Simulation summary

r2SCAN, Reuss's bound at 300 K predicts that Li₂HF (space group R3̄m) has a Reuss bulk modulus at 300 K by r2SCAN of 44.1 GPa.

r2SCAN, Reuss's bound at 300 K gives WAlB (space group Cmcm) a Reuss bulk modulus at 300 K by r2SCAN of 234.4 GPa.

r2SCAN, Reuss's bound at 300 K predicts that BeB₂S₄ (space group I4̄2m) has a Reuss bulk modulus at 300 K by r2SCAN of 96 GPa.

r2SCAN, Reuss's bound at 300 K gives xenotime-type LuPO₄ a Reuss bulk modulus at 300 K by r2SCAN of 151 GPa. In experiments on it, the bulk modulus is 184 GPa (powder, high-pressure X-ray diffraction).

r2SCAN, Reuss's bound at 300 K gives BaTb₂MgO₅ (space group Pnma) a Reuss bulk modulus at 300 K by r2SCAN of 130 GPa.

r2SCAN, Reuss's bound at 300 K gives MgIrSn (space group F4̄3m) a Reuss bulk modulus at 300 K by r2SCAN of 110.2 GPa.

r2SCAN, Reuss's bound at 300 K predicts that Be2C (space group Fm-3m) has a Reuss bulk modulus at 300 K by r2SCAN of 196 GPa.

r2SCAN, Reuss's bound at 300 K gives AlWO₄ (space group Immm) a Reuss bulk modulus at 300 K by r2SCAN of 246.6 GPa.

r2SCAN, Reuss's bound at 300 K gives Cs₂NbSbO₆ (space group P2₁/m) a Reuss bulk modulus at 300 K by r2SCAN of 30.2 GPa.

r2SCAN, Reuss's bound at 300 K gives BaTb₂NiO₅ (space group Immm) a Reuss bulk modulus at 300 K by r2SCAN of 139.9 GPa.

r2SCAN, Reuss's bound at 300 K gives TmIr3B2 (space group P6/mmm) a Reuss bulk modulus at 300 K by r2SCAN of 256.9 GPa.

r2SCAN, Reuss's bound at 300 K predicts that defect chalcopyrite CdAl₂S₄ (space group I4̄) has a Reuss bulk modulus at 300 K by r2SCAN of 43 GPa. In the lab, it shows a bulk modulus of 44.6 GPa (powder, high-pressure X-ray diffraction).

r2SCAN, Reuss's bound at 300 K predicts that marcasite-type RuSb₂ has a Reuss bulk modulus at 300 K by r2SCAN of 120 GPa.

r2SCAN, Reuss's bound at 300 K gives o-CsCu₅S₃ a Reuss bulk modulus at 300 K by r2SCAN of 32.9 GPa.

r2SCAN, Reuss's bound at 300 K gives fergusonite-type NdTaO₄ a Reuss bulk modulus at 300 K by r2SCAN of 136.2 GPa.

r2SCAN, Reuss's bound at 300 K gives TaNiSi (space group Pnma) a Reuss bulk modulus at 300 K by r2SCAN of 229.4 GPa.

r2SCAN, Reuss's bound at 300 K gives Y₂S₃ (space group R3̄c) a Reuss bulk modulus at 300 K by r2SCAN of 74 GPa.

r2SCAN, Reuss's bound at 300 K predicts that LaB₂C₂ (space group I4/mcm) has a Reuss bulk modulus at 300 K by r2SCAN of 150 GPa.

r2SCAN, Reuss's bound at 300 K predicts that Mg₃Pd₂AuH₃ (space group P3̄m1) has a Reuss bulk modulus at 300 K by r2SCAN of 81 GPa.

r2SCAN, Reuss's bound at 300 K gives BaTaNbO₆ (space group Pmc2₁) a Reuss bulk modulus at 300 K by r2SCAN of 116.9 GPa.

r2SCAN, Reuss's bound at 300 K gives anti-Ruddlesden–Popper Ca₄As₂O a Reuss bulk modulus at 300 K by r2SCAN of 59 GPa.

r2SCAN, Reuss's bound at 300 K gives half-Heusler ZrCoSb (space group F-43m) a Reuss bulk modulus at 300 K by r2SCAN of 142 GPa. Experiment gives ZrCoSb (F-43m) a bulk modulus of 135 GPa.

r2SCAN, Reuss's bound at 300 K predicts that FeCoGaSi (space group F4̄3m) has a Reuss bulk modulus at 300 K by r2SCAN of 178.2 GPa.

r2SCAN, Reuss's bound at 300 K gives CuAu-ordered CuInS2 (space group P-4m2) a Reuss bulk modulus at 300 K by r2SCAN of 71 GPa. When CuInS2 (I-42d) is measured, the bulk modulus is 75 GPa.

r2SCAN, Reuss's bound at 300 K predicts that BaSr (space group Pm3̄m) has a Reuss bulk modulus at 300 K by r2SCAN of 9 GPa.

r2SCAN, Reuss's bound at 300 K predicts that BaSn(BO₃)₂ (space group R3̄) has a Reuss bulk modulus at 300 K by r2SCAN of 96 GPa.

r2SCAN, Reuss's bound at 300 K gives SrS2 (space group I4/mcm) a Reuss bulk modulus at 300 K by r2SCAN of 50 GPa.

r2SCAN, Reuss's bound at 300 K gives monoclinic Eu₂SiO₄ a Reuss bulk modulus at 300 K by r2SCAN of 90.9 GPa.

r2SCAN, Reuss's bound at 300 K predicts that BaLa₂ZnO₅ (space group I4/mcm) has a Reuss bulk modulus at 300 K by r2SCAN of 111.8 GPa.

r2SCAN, Reuss's bound at 300 K gives Eu3ErGa2 (space group Pmc21) a Reuss bulk modulus at 300 K by r2SCAN of 28.1 GPa.

r2SCAN, Reuss's bound at 300 K predicts that ScCoB₂ (space group Pnma) has a Reuss bulk modulus at 300 K by r2SCAN of 193.1 GPa.

r2SCAN, Reuss's bound at 300 K gives TmRh₃B₂ (space group P6/mmm) a Reuss bulk modulus at 300 K by r2SCAN of 219.8 GPa.